First-principles data

When intermetallic Ti$_2$Ni$_4$AlGa [P4/mmm, tetragonal] is calculated with PET-OMat-S (machine-learned potential), the Hill shear modulus is 44.76 GPa, the isotropic Young's modulus in the Voigt–Reuss–Hill (VRH) scheme is 122.7 GPa, the single-crystal elastic constant C11 is 242.2 GPa, the single-crystal elastic constant C12 is 93.30 GPa, the single-crystal elastic constant C13 is 147.9 GPa and the single-crystal elastic constant C33 is 168.0 GPa.

When Zn2Hg2SSe3 [P3m1] is calculated with DFT-PBEsol (remark: without LO-TO splitting), the top zone-centre optical mode is 304 cm⁻¹.

When Al2B2N3As [Imm2] is calculated with DFT-HSE06, the calculated energy gap is 2.05 eV.

When lead cadmium tin selenide (Pb$_2$Cd$_2$SnSe$_5$) [P1, triclinic] is calculated with DFT-HSE06, the calculated energy gap is 0.77 eV.

When indium antimonide (InSb) [Cmcm, orthorhombic] (-1% equibiaxial strain in (010)) is calculated with PET-MAD-S 1.6 (machine-learned potential), the strain energy per atom is 1.117 meV/atom and the mean in-plane stress σ$_∥$ (positive = tensile) is -0.713 GPa.

When strontium magnesium lanthanum oxide (SrMgLa$_2$O$_5$) [Immm, orthorhombic] is calculated with DFT-PBEsol, the transverse wave speed c$_T$ in a polycrystalline solid is 2.639 km s⁻¹ and the Θ$_D$ (elastic) is 359.2 K.

We ran EV93 on Pd2TeSe3 [Pc] (+0.75% biaxial strain in the (010) plane) and found that its electronic density of states near the Fermi level (within about 0.4 eV) is 0.581 states/eV per atom.

When intermetallic Sr$_3$Tl [P4/mmm, tetragonal] (cell parameters taken from Sr$_3$Al) is calculated with HSE12s (remark: doubtful), the electronic density of states near the Fermi level (within about 0.2 eV) is 0.646 states/eV per atom and the avg. Fermi velocity v$_F$ is 4.151 10⁵ m/s.

We ran DFT-HSE06 on magnesium lead zinc sulfide (Mg$_2$PbZnS$_4$) [Pm, monoclinic] and found that its mass density is 3.895 g cm⁻³, its average nearest-neighbor distance ⟨d$_{NN}$⟩ is 2.435 Å, its a is 6.762 Å, its length of lattice vector b is 4.028 Å, its c-axis lattice parameter is 7.719 Å and its β (conventional cell) is 114.3 deg.

We ran PET-OMat-S (machine-learned potential) on intermetallic Fe$_3$Ni [Immm, orthorhombic] (at p = 2 GPa) and found that its atomic volume is 11.4 Å^3/atom.

We ran DFT-r2SCAN on intermetallic PtNi$_2$CuCo$_4$ [P4mm, tetragonal] and found that its bulk elastic modulus is 208 GPa.

When C$_{10}$H$_4$Bi$_2$S$_2$ [P2$_1$/c, monoclinic] is calculated with r2SCAN+D3(BJ), the mass density is 3.946 g cm⁻³, the average nearest-neighbor distance ⟨d$_{NN}$⟩ is 1.384 Å, the a is 3.523 Å, the length of lattice vector b is 8.962 Å, the c-axis lattice parameter is 16.29 Å and the β (conventional cell) is 97.08 deg.

We ran CHGNet 0.3.0 (machine-learned potential) on tungsten titanium vanadium oxide (WTi$_2$VO$_8$) [P2/m, monoclinic] (remark: without LO-TO splitting) and found that its top zone-centre optical mode is 663 cm⁻¹.

We ran DFT-r2SCAN on intermetallic Ni$_2$AuIn$_4$ [R$\bar{3}$m, rhombohedral] (remark: without LO-TO splitting) and found that its top zone-centre optical mode is 188 cm⁻¹.

When intermetallic CoAuAgSn$_2$ [P3m1, trigonal] (ferromagnetically ordered) is calculated with DFT (LDA), the net magnetic moment μ is 0.00 μ_B/atom.

We ran MS-B86bl on Ba$_4$PTe$_2$Br [I4/mmm, tetragonal] and found that its atomic volume is 42.3 Å^3/atom.

When tetrarooseveltite (BiAsO$_4$) is calculated with CHGNet 0.3.0 (machine-learned potential), the atomic volume is 13.1 Å^3/atom. Measurements on it find a volume of 12.58 Å³/atom (diffraction).

We ran MACE-MPA-0 (machine-learned potential) on YGeTeO6 [P312] and found that its Hill shear modulus is 59.49 GPa, its isotropic Young's modulus in the Voigt–Reuss–Hill (VRH) scheme is 154.8 GPa, its single-crystal elastic constant C11 is 227.2 GPa, its single-crystal elastic constant C12 is 110.4 GPa, its single-crystal elastic constant C13 is 87.90 GPa and its single-crystal elastic constant C33 is 165.5 GPa.

When intermetallic Y$_2$FeAu [P4/mmm, tetragonal] (-0.75% equibiaxial strain in (001)) is calculated with DFT-HSE06 (remark: doubtful), the net magnetic moment μ is 0.52 μ_B/atom.

We ran DFT (LDA) on intermetallic UGa [Cmmm, orthorhombic] (initial space group Cmmm) (remark: doubtful) and found that its net magnetic moment μ is 0.06 μ_B/atom.

We ran PET-OMat-S (machine-learned potential) on intermetallic FeSn$_5$ [I4/mcm, tetragonal] and found that its wavenumber of the lowest-lying optical phonon at the Brillouin zone centre (negative if imaginary) is 16.29 cm⁻¹.

We ran evGW@r2SCAN on lead titanium oxide (PbTi$_4$O$_9$) [C2, monoclinic] (cell parameters taken from PbGe$_4$O$_9$) and found that its calculated energy gap is 5.77 eV.

We ran DFT-r2SCAN on intermetallic Ce$_4$CuIn$_3$ [P4/mmm, tetragonal] and found that its formation enthalpy is -0.32 eV atom⁻¹.

When barium lead telluride (BaPb$_2$Te$_3$) [P$\bar{3}$m1, trigonal] (+1% equibiaxial strain in (0001)) is calculated with DFT (LDA), the absorption edge at α = 10 μm⁻¹ is 1.734 eV, the optical reflectance for 589 nm light is 53.57 %, the index of refraction at 589 nm is 5.785, the extinction coefficient κ (λ = 589 nm) is 1.950, the index of refraction at 193 nm is 1.394 and the extinction coefficient κ (λ = 193 nm) is 1.217.

We ran DFT-PBEsol on Ga$_3$B$_2$As$_4$Sb [Cm, monoclinic] and found that its harmonic mean of the directional hole effective masses is 0.145 m0.

When Ti6Co5Ir [Immm] is calculated with PET-OMat-S (machine-learned potential), the atomic volume is 13.7 Å^3/atom.

We ran MGGAC on PtAgCuAl [Pmmm] and found that its electronic density of states near the Fermi level (within about 0.2 eV) is 0.350 states/eV per atom and its avg. Fermi velocity v$_F$ is 7.583 10⁵ m/s.

We ran evGW@r2SCAN on lithium bismuth oxide (LiBiO$_3$) [R3c, rhombohedral] and found that its calculated energy gap is 2.06 eV. When LiBiO3 (Pccn) is measured, the optical gap is 1.63 eV (diffuse reflectance).

When MnFeCo2Ni4 [Pmm2] is calculated with SevenNet-0 (machine-learned potential), the atomic volume is 11.2 Å^3/atom.

We ran DFT-PBEsol on CaPtAs2 [Cmcm] and found that its calculated energy gap is 0.00 eV.

When wolframite-type MgWO4 [P2/c] (-1% uniaxial strain along [010]) is calculated with DFT-PBEsol (remark: doubtful: two programs disagree under PBEsol), the harmonic mean of the directional hole effective masses is 3.979 m0.

When NaScTe2 [P63/mmc] is calculated with DFT (LDA), the calculated minimum direct energy gap is 1.010 eV.